First-principles data

1. hexagonal praseodymium manganese copper arsenide Pr<sub>2</sub>Mn<sub>3</sub>Cu<sub>9</sub>As<sub>7</sub> in P-6: DFT-r2SCAN atomic volume 16 Å³ per atom [experiment: volume = 16.13 Å³/atom (173 K, diffraction)]